Computed values

Compound	Symmetry	Theory	Volume [Å³ per atom]	lab value
NdNiGa2	Cmmm, orthorhombic	r2SCAN	18.9	volume = 19.02 Å³/atom (diffraction)